DFT results

At the r²SCAN+rVV10 level, a neutral Sn vacancy in Ag₂BeSnSe₄ (I4̄) (Sn-rich regime) shows a ΔM_net of 0.0 μ_B. At the r²SCAN level, a (101̄1)-oriented surface of Ta₄GaC₃ (P6₃/mmc) (top layer Ta, then C (out of TaC), Ga (out of TaGa), Ta (out of TaGa), Ta, Ta, C, C, TaC, TaGa, C, Ta (out of TaGa) and Ta and, on the other side, top layer Ga (out of TaGa), then Ta, Ta, C, TaC, Ga (out of TaGa), C, Ta (out of TaGa), Ta, Ta (out of TaC), Ta, C, C, C and TaC) shows a surface energy averaged over both terminations of 2.42 J/m^2 and a mean tensile surface stress averaged over in-plane directions of 3.5 N/m. According to r²SCAN with HSE06 band edges, an O vacancy in benitoite-type BaSi₄O₉ (12l Wyckoff site, x = 0.11, y = 0.44, z = 0.11) (remark: further charges may be stable) has a zero-phonon energy for electron capture at a centre of charge +1 of 3.19 eV, a reorganisation energy λ for electron capture by a centre of charge +1 of 1.78 eV, a ⟨ħω⟩ (e⁻ capture, initial q = +1) of 72 meV, a Huang–Rhys factor (lower bound) for electron capture in the +1 charge state of 24.9, a classical activation energy for non-radiative electron capture by a centre of charge +1 of 0.28 eV and a photoluminescence peak energy for radiative recombination of a conduction-band electron with the defect in charge state +1 of 1.41 eV. At the HSE level, substitutional K in Ge-I (remark: further charges may be stable) shows a (0/-1) level relative to the valence band maximum of 0.01 eV and a (0/-1) level's depth below the conduction band minimum of 0.75 eV. At the r²SCAN level, a neutral O vacancy in K2NiF4-type Ca₂SiO₄ (I4/mmm) (Wyckoff 4c, x = 0, y = 0.5, z = 0, oxygen-rich) shows an unrelaxed E_form of 6.51 eV and a ΔM_net of 0.0 μ_B. According to r²SCAN, a neutral Si vacancy in hexagonal YSi₂ (Si-rich regime) has a formation energy E_f of -0.72 eV. At the r²SCAN level, a (100)-oriented surface of BaNb₅O₈ (P4/m) (top layer half a plane of Ba, then O) shows a WF of 2.21 eV. At the HSE level, substitutional Co on the Zr site in ZrS₂ (R3̄m) shows a (+1/0) level relative to the valence band maximum of 0.42 eV, a (+1/0) level's depth below the conduction band minimum of 1.22 eV, a (0/-1) level relative to the valence band maximum of 0.53 eV, a (0/-1) level's depth below the conduction band minimum of 1.11 eV, a (-1/-2) level relative to the valence band maximum of 0.82 eV and a (-1/-2) level's depth below the conduction band minimum of 0.81 eV. At the r²SCAN+rVV10 level, ScOBr (Pmmn) shows a volume of 20.1 Å^3/atom. When it is measured, the volume is 20.36 Å³/atom (293 K, diffraction). According to r²SCAN, a random alloy of Mn5Si1.5Ge1.5 (P63/mcm) has a formation energy per atom of -0.28 eV per atom. At the r²SCAN with HSE06 band edges level, Be on B's site in Cd2B2O5 (P-1) (site 2i at 0.32 0.87 0.18) shows a zero-phonon energy for electron capture at a centre of charge 0 of 2.87 eV, a reorganisation energy λ for electron capture by a centre of charge 0 of 1.10 eV, a ⟨ħω⟩ (e⁻ capture, initial q = 0) of 67 meV, a Huang–Rhys factor (lower bound) for electron capture in the 0 charge state of 16.5, a classical activation energy for non-radiative electron capture by a centre of charge 0 of 0.71 eV and a photoluminescence peak energy for radiative recombination of a conduction-band electron with the defect in charge state 0 of 1.77 eV. According to DD-RSH-CAM, substitutional Cl on the Se site in Sr₂Si₂Se₅ (P2₁/c) (Wyckoff position 4e at (0.33, 0.51, 0.29)) has a (+1/-1) level relative to the valence band maximum of 2.74 eV and a (+1/-1) level's depth below the conduction band minimum of 0.52 eV. At the r²SCAN+rVV10 with HSE06 band edges level, a Se vacancy in Ga₂TeSe₄ (I4/m) shows a (+2/0) level relative to the valence band maximum of 0.40 eV, a (+2/0) level's depth below the conduction band minimum of 1.80 eV, a (0/-1) level relative to the valence band maximum of 0.57 eV and a (0/-1) level's depth below the conduction band minimum of 1.63 eV. According to HSE06 on a learned potential's paths, vacancy-mediated O self-diffusion in orthorhombic perovskite ScAlO₃ (ion charge: -2, path: the easiest) has a barrier height for migration of 0.82 eV. At the r²SCAN level, a defect pair of substitutional As on the N site and a native N interstitial in wurtzite GaN (P6₃mc) (remark: As_N–N_i(-1) is lower with its parts further apart) shows an Eb ((As_{N}-Nᵢ)[-1] from As_{N}[0] + Nᵢ[-1], positive = bound) of -0.36 eV. According to DD-RSH-CAM, H in an interstitial position in cubic perovskite CsCaF₃ has a (+1/-1) level relative to the valence band maximum of 8.94 eV and a (+1/-1) level's depth below the conduction band minimum of 3.96 eV. According to HSE, a (100)-oriented surface of Sr₃Ge₂As₄ (P2₁/c) (top layer Sr (out of SrGe), then half a plane of As, Ge, 2 Sr, Ge (out of SrGe) and As, from the bulk band edges) has an ionization potential (IP) of 2.09 eV. At the r²SCAN level, As on Ga's site next to Cu on Ga's site in zinc-blende GaAs (F-43m) shows a ΔE relative to the closest pair (lowest found, q = 0, d = 5.67 Å) of 0.41 eV. At the r²SCAN level, a chemically disordered alloy of Y₀.₅Sn₀.₅MgCu₄ (F4̄3m) shows an E_mix of 20.1 meV/atom, a solid-solution interaction parameter W of 0.482 eV per shared site, a calculated density of 7.12 g/cc and a relative volume of mixing ΔV_mix/V_Vegard of 0.6 %. According to r²SCAN, a (201)-oriented surface of beta-Zr₂O(PO₄)₂ (top layer O (out of ZrO), then 2 O, OP, Zr (out of ZrO) and O, from the bulk band edges) has an ionization potential (IP) of 8.58 eV. According to r²SCAN, a (100)-oriented surface of MoZn₇ (Fm3̄m) (top layer half a plane of Zn, then MoZn₃) has a γ_surf of 1.24 J/m^2. According to r²SCAN, a (110)-oriented surface of Ca₂Fe₇O₁₁ (C2/m) (top layer O, then Ca, from the bulk band edges) has an electron affinity of 3.07 eV. According to r²SCAN with HSE06 band edges, an O vacancy in β-Bi₂Ti₄O₁₁ (4i site at (0.06, 0, 0.67), under the growth conditions most favorable for the defect) (remark: further charges may be stable; By its imaginary polar vibration the perfect crystal would distort at 0 K, and these numbers are for the undistorted form) has an E_f(q = +2, EF = E_VBM) of -3.50 eV, an E_f(q = +1, EF = E_VBM) of -0.38 eV and an E_f(q = 0, EF = E_VBM) of 2.27 eV. According to r²SCAN, the (010) surface of Nb4RhIr3 (Pmmm) (ending in Nb2Ir2 over Nb2RhIr and, on the other side, ending in Nb2RhIr over Nb2Ir2) has a surface energy averaged over both terminations of 2.83 J/m^2 and a mean tensile surface stress averaged over in-plane directions of 4.0 N/m. At the r²SCAN with HSE06 band edges level, a native N interstitial in K₃P₆N₁₁ (P4₁32) shows a number of unpaired electrons per defect of charge +2 of 1, a number of unpaired electrons per defect of charge +1 of 0.00, a number of unpaired electrons per defect of charge 0 of 1, a number of unpaired electrons per defect of charge -1 of 0.00 and a number of unpaired electrons per defect of charge -3 of 0.00. At the r²SCAN+rVV10 level, a (101̄)-oriented surface of Sr₂CaSnTe₄ (P2/m) (top layer SrCaTe₂, then SrSnTe₂, from the bulk band edges) shows an ionization potential (IP) of 4.26 eV. According to HSE, the (201) surface of Ba5Sb4 (Cmce) (ending in half a plane of Ba over Ba and 2 Sb, from the bulk band edges) has an ionization potential (IP) of 3.17 eV. At the r²SCAN level, the (103) surface of CaCu2Ge2 (I4/mmm) (ending in Cu over Ge) shows a shift of the outer Cu atoms toward the vacuum, relative to the slab midplane of -0.42 angstrom. According to HSE, the (10-1) surface of ZrSe3 (P21/m) (ending in half a plane of Se over Zr, half a plane of Se and Se, from the bulk band edges) has an ionization potential (IP) of 5.46 eV. According to r²SCAN+rVV10, the (103) surface of BiSbSe3 (Pnma) (ending in Se over Se, Se, BiSb (out of BiSbSe) and BiSbSe, from the bulk band edges) has an electron affinity of 4.28 eV. At the HSE level, the (103) surface of SrCu2(BO3)2 (I-42m) (ending in SrCu2(BO3)2 over O, from the bulk band edges) shows an electron affinity of 1.89 eV. According to r²SCAN with HSE06 band edges, substitutional Cl on the O site in sapphire (Al₂O₃) (at the allowed chemical potentials that minimize its formation energy) (remark: further charges may be stable) has an E_f(q = +1, EF = E_VBM) of -0.94 eV and an E_f(q = -1, EF = E_VBM) of 15.20 eV.